TaSn (space group P213) | r²SCAN | real relative permittivity (n² − k²) at 633 nm 4.7 | imaginary dielectric function ε_2(633 nm) 19
Ca2(HF)2(AsF6)(HF2)2F (space group P4322) | r²SCAN | volume 11 A^3/atom; vs experiment: volume 11.20 Å³/atom (diffraction)
Ba2ZnGa3Sn4 (space group P-4m2) | r²SCAN | σ_abs/V for a small spherical nanoparticle in water at λ = 400–700 nm 11 μm²/μm³ | σ_abs/V for a small spherical nanoparticle in water at λ = 700–1350 nm 4.4 μm²/μm³
Y2UPu3N6 (space group C2/m) | HSE06 (remark: HSE06 closes the semilocal gap, though in our runs on magnetic salts it nearly always widened so narrow a gap, so its electrons may have settled in another state) | calculated energy band gap 0.0 eV
MgPtZn2 (space group Fm-3m) | r²SCAN | R(450 nm) 32 % | R(550 nm) 71 % | R(633 nm) 88 % | R(650 nm) 89 %
Sr2Ca3As4 (space group P21/c) | r²SCAN+rVV10 | modulus of rigidity 32.1 GPa | tensile modulus 79.0 GPa | ν 0.23 | calculated density 4.14 g/cm³ | B 48.2 GPa | universal anisotropy index A^U 0.19
BaFeAsO (space group P4/nmm) | r²SCAN | average Bader volume of Ba 27.3 Å³ | average Bader volume of Fe 14.5 Å³ | average Bader volume of As 31.9 Å³ | average Bader volume of O 16.4 Å³
YFeCoSi2 (space group I-4m2) | r²SCAN | σ_abs/V for a small spherical nanoparticle in water at λ = 400–700 nm 17 μm²/μm³ | σ_abs/V for a small spherical nanoparticle in water at λ = 700–1350 nm 7.5 μm²/μm³
Hf5Co4Zn (space group P4/mmm) | r²SCAN | magnetic moment 0.0 Bohr magnetons per atom
Mg3VBr8 (space group R-3m) | r²SCAN+U+rVV10 | ab-plane hole mass 10 m₀ | hole eff. mass (c direction) 17 m₀
YPt2Zn4 (space group P42/mnm) | r²SCAN | DOS at E_F 0.33 per eV per atom
TiMoGa (space group I4/mmm) | r²SCAN | bulk modulus B_0 163 GPa
BaPdGa2Ge (space group I4mm) | r²SCAN | number of 5p electrons per barium atom in filled states 5.9 | centroid of the occupied Ba 5p PDOS (E_F = 0) -13.35 eV | number of 4d electrons per palladium atom in filled states 9.3 | centroid of the occupied Pd 4d PDOS (E_F = 0) -3.27 eV | number of 4s electrons per gallium atom in filled states 1.3 | centroid of the occupied Ga 4s PDOS (E_F = 0) -5.94 eV
C4H16Br3CeO4 (space group P-1) | r²SCAN+rVV10 | electron density-of-states effective mass 21 m₀ | effective DOS N_c (T = 300 K) 2.4e+21 per cm³ | gap to the next-higher conduction band in the same spin channel 0.00 eV | separation between the spin-up and spin-down conduction band minima 0.88 eV | DOS effective mass m*_DOS (holes) 21 m₀ | hole effective density of states (Nv) at 300 K 2.5e+21 per cm³
Ni5Ga6 (space group Immm) | r²SCAN | C44 92.0 GPa | C55 41.2 GPa | C66 86.9 GPa
Pb3EuI8 (space group R-3m) | r²SCAN+rVV10 | enthalpy of formation -1.0 eV/atom
Y5ScRu6 (space group Immm) | r²SCAN | R(450 nm) 35 % | R(550 nm) 43 % | R(633 nm) 43 % | R(650 nm) 43 %
Hf10Sn7 (space group P-31m) | r²SCAN | σ_abs/V for a small spherical nanoparticle in water at λ = 400–700 nm 14 μm²/μm³ | σ_abs/V for a small spherical nanoparticle in water at λ = 700–1350 nm 5.6 μm²/μm³
LuCuSb2 (space group P4/nmm) | r²SCAN | distance between the nearest copper and antimony atoms 2.65 angstrom | nearest-neighbour spacing d(Sb–Sb) 2.99 angstrom | distance between the nearest lutetium and antimony atoms 3.12 angstrom
BiPdIn2S6 (space group P21/m) | HSE06 | calculated energy band gap 0.0 eV
ZnZrF6 (space group R-3) | r²SCAN | electron density-of-states effective mass 8.0 m₀ | effective DOS N_c (T = 300 K) 5.7e+20 per cm³ | energy difference between the first and second conduction bands 0.09 eV | effective mass of a hole (m*_h) 2.6 m₀ | DOS effective mass m*_DOS (holes) 12 m₀ | hole effective density of states (Nv) at 300 K 1.1e+21 per cm³
Ti2VPd (space group P42/mmc) | r²SCAN | magnetic moment 0.0 Bohr magnetons per atom
BaPa2N4 (space group Fd-3m) | r²SCAN | number of 5p electrons per barium atom in filled states 5.9 | centre of gravity of the occupied Ba 5p states with respect to the top of the valence band -11.37 eV | number of 6d electrons per protactinium atom in filled states 2.0 | centre of gravity of the occupied Pa 6d states with respect to the top of the valence band -2.20 eV | number of 5f electrons per protactinium atom in filled states 1.6 | centre of gravity of the occupied Pa 5f states with respect to the top of the valence band -0.86 eV
La5Pd2In (space group I4/mcm) | r²SCAN | number of 5d electrons per lanthanum atom in filled states 2.1 | centroid of the occupied La 5d PDOS (E_F = 0) -1.54 eV | number of 4f electrons per lanthanum atom in filled states 0.1 | centroid of the occupied La 4f PDOS (E_F = 0) -1.43 eV | number of 4d electrons per palladium atom in filled states 9.2 | centroid of the occupied Pd 4d PDOS (E_F = 0) -3.45 eV
Ni2IrCu (space group Cmmm) | r²SCAN | normalized volume derivative of the magnetic moment, (V/M)(dM/dV) 2.25 | B 238 GPa
Sr2Cu2Zn15 (space group R-3m) | r²SCAN | EFG V_zz (Sr) -0.28 ×10²¹ V/m² | EFG asymmetry parameter η at the Sr site 0.00 | Sr NQCC (absolute value) 2.05 MHz | highest NQR transition frequency for Sr 0.341 MHz | EFG V_zz (Cu) -0.34 ×10²¹ V/m² | EFG asymmetry parameter η at the Cu site 0.00
Y3AuO6 (space group P-1) | HSE06 | calculated energy band gap 3.6 eV
TaNiPdPt (space group I-4m2) | r²SCAN (remark: metallic, and in good metals electrons carry most of the heat) | Pugh's ductility index (B/G) 2.35 | compressional wave velocity 5.05 km s⁻¹ | transverse wave speed c_T 2.63 km s⁻¹ | Debye velocity 2.95 km s⁻¹ | Debye temperature T_D 361 K | glass limit of κ_lat 0.97 W/m-K
AcRuO4Cl (space group C2/m) | r²SCAN | electron effective mass m* 12.00 m₀
Sr3LaBi3 (space group P213) | r²SCAN+rVV10 | EFG V_zz (La) -2.94 ×10²¹ V/m² | EFG asymmetry parameter η at the La site 0.00 | La NQCC (absolute value) 14.6 MHz | highest NQR transition frequency for La 3.13 MHz | EFG V_zz (Bi) 16.1 ×10²¹ V/m² | EFG asymmetry parameter η at the Bi site 0.11
NiRu2Al3 (space group P4/mmm) | r²SCAN | bare intraband plasma frequency ħω_p 5.49 eV | minimum unscreened plasma energy over polarizations 4.41 eV | energy of the lowest-lying plasmon 22.01 eV | plasmonic FOM (−Re ε/Im ε) at 633 nm 0.13 | percentage of solar radiation absorbed by an opaque slab 41 % | visible transmittance T_vis at a film thickness of 10 nm 40 %
Mg2ZnTeO6 (space group R3) | r²SCAN shifted to the HSE06 gap | long-wavelength index of refraction 1.85 | high-frequency dielectric constant 3.42 | RI at 589 nm 1.88 | long-wavelength refractive-index anisotropy 0.008 | birefringence at 589 nm 0.006 | constringence 40